Simulation summary

HfNiSi [#216] (-1.5% equibiaxial strain in (001)) was studied in PBEsol, where its volume equals 15.5 Å³/atom. Within PBEsol, SiO2 [#180] (remark: doubtful: it includes the strain energy of another functional's geometry) is found to have a formation energy of -2.75 eV atom⁻¹. Experiment gives SiO2 (low quartz (α-quartz), P3121) a formation enthalpy of -910.9 kJ/mol (298 K). Within PBE+U, Rb2Na4Mn2O5 [P42/mnm] is found to have a maximum local spin moment of 4.360 μ_B. cubic HfO2 was studied in PW91, where its calculated minimum direct band gap equals 3.776 eV. Measurements on HfO2 (monoclinic, P21/c) find a smallest direct gap of 5.61 eV (powder, 300 K, diffuse reflectance). CsScV2O7 [#26] was studied in PBE+U, where its net spin moment equals 0.00 Bohr magnetons per atom. Within PBE, Ge7Si [#35] (+2% equibiaxial strain in (001)) is found to have a volume of 24.8 Å³/atom. Within SevenNet-l3i5 (machine-learned potential), MgCd2Hg3S6 [P3m1] is found to have a volume of 26.1 Å³/atom. SnSiGe2 [#160] ((0001) biaxial strain, ε_∥ = -3%, ε_⊥ = 0) was studied in r2SCAN, where its electronic density of states near the Fermi level (within about 0.2 eV) equals 0.070 states/eV per atom. Within B3LYP, Ba5P4 [Pnma] (-0.8% uniaxial strain along [001]) is found to have a calculated minimum direct band gap of 2.327 eV. BaI2 [#166] was studied in rVV10, where its formation energy equals -2.11 eV atom⁻¹. As measured, BaI2 (Pnma) has a formation enthalpy of -144.5 kcal/mol (298 K). Within PBEsol, rock-salt GaN is found to have a VRH Poisson's ratio of 0.229, a longitudinal sound velocity v_l (polycrystalline) of 7.686 km/s, a v_t (polycrystal) of 4.559 km/s and a Debye temperature derived from elastic moduli of 711.9 K. In experiments on GaN (P63mc), the longitudinal speed of sound is 7.799 km/s (single crystal, average of measured single-crystal elastic constants) and the transverse speed of sound is 4.44 km/s (from the single-crystal elastic constants). In experiments on GaN (wurtzite, P63mc), the Poisson's ratio is 0.23 and the Debye temperature is 600 K. EuPdCd4 [#63] was studied in PBE+U, where its unit-cell parameter a equals 4.518 angstrom, its unit cell dimension b equals 16.94 angstrom and its c equals 7.756 angstrom. Within PBEsol, Ag5FBr4 [#139] (3 GPa) is found to have a calculated VBM–CBM gap of 0.00 eV. Pb2HfTiO6 [#38] was studied in MACE-MPA-0 (machine-learned potential) (remark: without LO-TO splitting), where its highest Γ-point phonon frequency equals 761 cm-1. Within PBE, Mn4ZnAl11 [#99] is found to have a volume of 14.2 Å³/atom. Within WC, rock-salt SrS (+3% axial strain along [001] at fixed cross-section) (remark: without LO-TO splitting) is found to have a highest Γ-point phonon frequency of 195 cm-1. In the lab, unstrained SrS (Fm-3m) shows a zone-centre TO phonon of 185 cm⁻¹.